DFT results

When Hf₃N₆Nb₂Zr [#164] is calculated with DFT (r2SCAN), the mean atomic volume is 11.4 A^3/atom.

We ran PET-OMAD-S (machine-learned potential) on CuIn2 [Amm2] (at 0.5 GPa) and found that its mean atomic volume is 21.2 A^3/atom.

When a two-dimensional (2D) nanosheet of BiS₃Sb (+0.8% in-plane biaxial strain) is calculated with DFT (LDA) (remark: doubtful), the VBM depth below vacuum is 6.08 eV.

We ran DFT-PBEsol on LaBi2 [Cmmm] and found that its calculated band gap is 0.00 eV.

When ordered Si₀.₅Sn₀.₅ [#51] ((001) biaxial strain, ε = -2.4%) is calculated with PET-MAD-S 1.6 (machine-learned potential), the softest optical mode frequency at q = 0 (negative if unstable) is 72.51 cm-1.

We ran DFT-PBE on HfSSe [#156] and found that its electron effective mass m* is 0.55 mₑ.

We ran DFT-PBEsol on rock-salt hafnium carbide ((001) biaxial strain, ε = +1%) (remark: without LO-TO splitting) and found that its highest phonon wavenumber at q = 0 (without LO–TO splitting) is 465 cm-1.

When cristobalite silica [#92] is calculated with PBE+D3(BJ), the calculated Eg (direct) is 6.190 eV. Experiment gives SiO2 (P42/mnm) an optical gap of 8.75 eV (single crystal, 290 K, optical absorption threshold).

We ran DFT (r2SCAN) on L12 Au₃Pt (uniaxially strained by +1% along [111]) and found that its mean atomic volume is 17.0 A^3/atom.

When ordered AlP₀.₆₂₅As₀.₃₇₅ [#6] is calculated with DFT (LDA), the calculated band gap is 1.64 eV.

When γ′-CFe₄ (antiferromagnetic order between adjacent (111) planes) is calculated with DFT-PBE (remark: doubtful), the N(E) within ~0.4 eV of EF is 1.249 states/eV per atom.

We ran DFT-PBE on ordered Ga₀.₁₂₅In₀.₈₇₅N [#25] (remark: doubtful: it includes the strain energy of another functional's geometry) and found that its E_f is 0.07 eV atom⁻¹.

We ran DFT-PBE on alpha-gallium arsenate [#152] ((11-20) biaxial strain, ε = +3%) (remark: doubtful) and found that its mh* (harmonic average over directions) is 3.402 mₑ.

We ran DFT (r2SCAN) on BrClCsISn [#123] (ε = +2.4% along [100], all other strain components zero) (remark: doubtful) and found that its strain energy is 2.929 meV atom⁻¹.

We ran HSEsol on a two-dimensional (2D) nanosheet of GST124 (GeSb₂Te₄) and found that its VBM depth below vacuum is 5.33 eV.

When L12 scandium trialuminide is calculated with DFT-PBEsol, the mean atomic volume is 16.8 A^3/atom.